First-principles data

## tetragonal intermetallic TaIr3 in I4/mmm, No. 139
r²SCAN results
calculated band-gap energy: 0.0 eV

## C6H14Cl2N2O2Zn in P-1
RS-DDH results
calculated band-gap energy: 7.7 eV

## orthorhombic TaGe2 (tantalum germanide) in Pnma, No. 62, uniaxial strain ∥ [100]: +0.5%
HSE06 results
calculated band-gap energy: 0.0 eV
measured: unstrained TaGe2 (C40, P6222): band gap = 0 eV (a metal, no gap)

## pyrite-type GeN2 in Pa-3, No. 205
TASK results
calculated band-gap energy: 3.4 eV

## monoclinic Rh2I5Br in Cm, No. 8
LDA results
calculated band-gap energy: 0.8 eV

## triclinic C16H22Br6F2As2Sn in P-1, No. 2
DD-RSH-CAM results
calculated band-gap energy: 3.8 eV

## Mn2CoGe in P4/mmm, +3% biaxial strain in the (001) plane
PBEsol+SOC results
calculated band-gap energy: 0.0 eV

## monoclinic TaSn2S2Se4 in C2/m, No. 12
HSE06 results
calculated band-gap energy: 0.0 eV

## Mg2SeTe in Cm, P3m1 order
DD-RSH-CAM results
calculated band-gap energy: 3.1 eV

## rhombohedral CdZnTe2 (cadmium zinc telluride) in R3m, No. 160, -3% equibiaxial strain in (0001), other strain components zero
optB88-vdW results
calculated band-gap energy: 0.7 eV

## rhombohedral HfCoSi (hafnium cobalt silicide) in R-3m, No. 166
HSE06 results
calculated band-gap energy: 0.0 eV

## Sr4In2Zn6Sn3Ge5 in Fmm2, -1.5% biaxial strain in the (001) plane
HISS results
calculated band-gap energy: 0.0 eV

## tetragonal Ca5Bi2O2 (calcium bismuth oxide) in P4/mmm, No. 123, +1.2% isotropic strain within the (001) plane
evGW0@r²SCAN results
calculated band-gap energy: 2.2 eV

## tetragonal intermetallic Ti4CoNi8Al3 in P4/mmm, No. 123, at 8 gigapascals
PBEsol+DMFT results
calculated band-gap energy: 0.0 eV

## wolframite-type FeNbO4, +1% isotropic strain within the (001) plane
HSE06 results
calculated band-gap energy: 3.2 eV
measured: unstrained FeNbO4 (monoclinic, P2/c): optical gap = 2.04 eV (powder, diffuse reflectance)

## rhombohedral Zr2TiS3Se3 in R3, No. 146, uniaxial strain ∥ [11-20]: +0.5%
r²SCAN0 results
calculated band-gap energy: 1.9 eV

## cubic intermetallic TiTcNiAl in F-43m, No. 216
WC results
calculated band-gap energy: 0.0 eV

## Hf3Rh2PdAl3 in P-62m, -1% biaxial strain in the (0001) plane
r²SCAN results
calculated band-gap energy: 0.0 eV

## trigonal GaAlPAs in P3m1, No. 156, -1.5% isotropic strain within the (0001) plane
DD-PBE0 results
calculated band-gap energy: 1.6 eV

## tetragonal PtTe (platinum telluride) in P42/m, No. 84
sX-LDA results
calculated band-gap energy: 0.0 eV
measured: PtTe (R-3m): band gap = 0 eV (a metal, no gap)

## tetragonal Ta8CP3 in P422, No. 89
LDA results
calculated band-gap energy: 0.0 eV

## RhCo3 in P-6m2
PBEsol+DMFT results
calculated band-gap energy: 0.0 eV

## trigonal SbGa3N2P2 in P3m1, No. 156
HSE06 results
calculated band-gap energy: 0.0 eV

## tetragonal RbCuMnTe2 (rubidium copper manganese telluride) in I-4m2, No. 119
WC results
calculated band-gap energy: 0.2 eV

## tetragonal Ba2Sc2O5 (barium scandium oxide) in P4/mmm, No. 123
MS2 results
calculated band-gap energy: 1.7 eV

## C14H18Br2At2N2 in P-1, at 4.5 GPa
HSE06 results
remark: doubtful: the cell isn't fully relaxed
calculated band-gap energy: 3.2 eV

## Cd2GeSiN4 in I-42m, +1.5% biaxial strain in the (001) plane
vdW-DF-cx results
calculated band-gap energy: 0.4 eV

## orthorhombic C2H4S2 in Pna21, No. 33, at 1.5 gigapascals
vdW-DF results
calculated band-gap energy: 1.8 eV

## rhombohedral Cr2InC (chromium indium carbide) in R3m, No. 160
r²SCAN results
calculated band-gap energy: 0.0 eV

## CsPbBr3 in Cmcm, -1% uniaxial strain along [100]
r²SCAN results
calculated band-gap energy: 3.2 eV

## tetragonal intermetallic CuCo4 in I4/m, No. 87
r²SCAN results
calculated band-gap energy: 0.0 eV

## hexagonal intermetallic InYGa in P-62m, No. 189
HSE06 results
calculated band-gap energy: 0.0 eV